Simulation summary

r2SCAN meta-GGA gives W<sub>2</sub>Cr<sub>3</sub>Mo intermetallic [Amm2] (remark: doubtful: the reference from which the result counts may be unsound) an E<sub>form</sub> of 0.21 eV atom⁻¹.
rSCAN predicts that hexagonal-diamond Ge ([1-100] axis strained uniaxially by +1%) has a strain energy of 0.825 meV atom⁻¹ and a uniaxial tensile stress (negative in compression) of 1.121 GPa.
r2SCAN+D3(BJ) predicts that RhClBr2 [C2/m] has a cell volume per atom of 24.9 Å3/atom.
r2SCAN0 gives In6P4SbAs [Cm] a calculated minimum direct energy gap of 1.269 eV.
PET-OMAD-S (machine-learned potential) gives alpha-SnS [Pnma] (pressure: 3 GPa) a Hill shear modulus of 29.91 GPa, a polycrystalline Young's modulus (Hill) of 76.56 GPa, a Poisson's ratio (Hill) of 0.280, a longitudinal sound speed in the polycrystalline material of 4.128 km s⁻¹, an isotropic aggregate V<sub>S</sub> of 2.283 km s⁻¹ and a Debye temperature (elastic) of 271.0 K. Measurements on SnS (Pnma) at ambient pressure find a shear modulus of 23.11 GPa (polycrystal, 97% dense, ultrasonic speeds), a Young's modulus of 39.6 GPa (ultrasonic pulse echo), a Poisson's ratio of 0.251 (polycrystal, 97% dense, ultrasonic longitudinal and transverse speeds), a longitudinal speed of sound of 3715 m/s (ultrasonic pulse echo) and a transverse speed of sound of 1701 m/s (ultrasonic pulse echo). Measurements on SnS (orthorhombic, Pnma) at ambient pressure find a Debye temperature of 270 K (80 K).
r2SCAN meta-GGA predicts that NiPdZn2As2 [P-4m2] has a N(E) within ~0.4 eV of E<sub>F</sub> of 0.308 states/eV per atom and a maximum zone-centre vibrational frequency of the computational cell of 234.0 cm^-1.
DFT-LDA predicts that BaMnSb [P4/nmm] (remark: not the ground state) has a magnetic moment of 1.29 μB per atom.
DFT (PBEsol) gives YAgSe<sub>2</sub> (yttrium silver selenide) [P2/m] an isotropic aggregate V<sub>S</sub> of 1.849 km s⁻¹ and a Debye temperature (elastic) of 210.8 K.
r2SCAN meta-GGA predicts that GeO2 [Pna21] (remark: without LO-TO splitting) has a highest optical phonon frequency at Γ of 951 cm^-1. Measurements on GeO2 (rutile, P42/mnm) find a highest zone-centre phonon of 870 cm⁻¹ (single crystal, nonpolarized backscattering Raman).
BEEF-vdW gives PdAu<sub>4</sub>Sn intermetallic [C2/m] (biaxially strained by +1.5% in the (010) plane) a N(E) within ~0.2 eV of E<sub>F</sub> of 0.363 states/eV per atom.
HSE12s predicts that SrCaAsI [R3m] has a calculated minimum direct energy gap of 2.459 eV.
r2SCAN meta-GGA predicts that Sn<sub>3</sub>Pb<sub>2</sub>S<sub>2</sub>Se<sub>3</sub> [Imm2] (remark: doubtful: the cell and its end members may not have kept one structure) has a ΔH<sub>mix</sub> relative to Pb<sub>5</sub>S<sub>2</sub>Se<sub>3</sub> (Immm) and Sn<sub>5</sub>S<sub>2</sub>Se<sub>3</sub> (Immm) of 1.007 meV atom⁻¹.
r2SCAN-L gives ReInAl<sub>2</sub> intermetallic [I4/mmm] a cell volume per atom of 16.2 Å3/atom.
DFT (PBEsol) gives ZnSe [R3m] (-2% biaxial strain in the (0001) plane) a strain energy of 7.590 meV atom⁻¹ and an average in-plane stress (tensile positive) of -2.785 GPa.
DFT (PBEsol) predicts that Ir<sub>7</sub>Cd intermetallic [Fm-3m] has an electron-phonon resistivity at 300 K of 10.2 μΩ·cm.
DFT (PBEsol) gives SrPdSi (strontium palladium silicide) [P6<sub>3</sub>/mmc] (remark: doubtful) a ρ × λ parallel to the c axis of 45.18 10⁻¹⁶ Ω m².